DFT (PBE) predicts that a sheet of GeSb2Se4 (remark: doubtful) has an E$_{vac}$ − E$_{VBM}$ of 5.64 eV. In the lab, CdTe (phase not stated) shows a bulk modulus of 42.4 GPa (298 K, adiabatic, from measured elastic constants). DFT (PBEsol) predicts that hexagonal CdTe has a bulk modulus B of 41 GPa. DFT (PBE) predicts that MgAgZn$_{2}$ (Fm-3m, #225) has a density of electronic states g(E) within roughly 0.2 eV on either side of the Fermi level of 0.241 states/eV per atom and an average electron speed at the Fermi level of 12.69 10⁵ m/s. As measured, RuO2 (Pa-3) has a C44 of 144 GPa (Brillouin scattering). DFT (r2SCAN) gives modified-fluorite RuO$_{2}$ a density of electronic states g(E) within roughly 0.4 eV on either side of the Fermi level of 0.518 states/eV per atom, a Hill-averaged shear modulus G$_{H}$ of 165.2 GPa, a Young's modulus (Voigt–Reuss–Hill average) of 421.3 GPa, an elastic stiffness constant C$_{11}$ of 509.0 GPa, an elastic stiffness constant C$_{12}$ of 213.4 GPa and an elastic stiffness constant C$_{44}$ of 178.0 GPa. DFT (PBE) gives Pb$_{2}$SnTiO$_{6}$ (Amm2, #38) a V/N of 13.8 Å3/atom. DFT (PBE) predicts that PbHg$_{4}$S$_{5}$ (Imm2, #44) (-1% biaxial strain in the (100) plane) has a V/N of 28.4 Å3/atom. MACE-MPA-0 (machine-learned potential) predicts that Ti$_{2}$WSi$_{2}$Ge$_{4}$ (C2, #5) (+0.8% uniaxial strain along [010]) has a V/N of 15.1 Å3/atom. PBE+D3(BJ) predicts that AlB$_{7}$N$_{6}$Sb$_{2}$ (Pm, #6) has a computed VBM–CBM gap of 0.00 eV. HSE06@PBE gives an atomically thin sheet of In$_{4}$Te$_{2}$SeS (-1.5% uniaxial strain along a shortest lattice vector) a computed VBM–CBM gap of 1.53 eV. SevenNet-l3i5 (machine-learned potential) gives Sr2RuSnO6 (I4/m, #87) (remark: not the ground state) a lowest q = 0 optical phonon frequency ν$_{opt}$ (minus sign if imaginary) of -75.68 cm-1. DFT (r2SCAN) gives HfZrMoNb$_{2}$N$_{5}$ (Imm2, #44) (remark: doubtful: it includes the strain energy of another functional's geometry) a formation energy from the elements of -1.33 eV atom⁻¹. DFT (PBEsol) gives CoTiNiAl (Pmmm, #47) (on the lattice of CoPtNiAl) a total magnetic moment per atom of 0.00 Bohr magnetons per atom.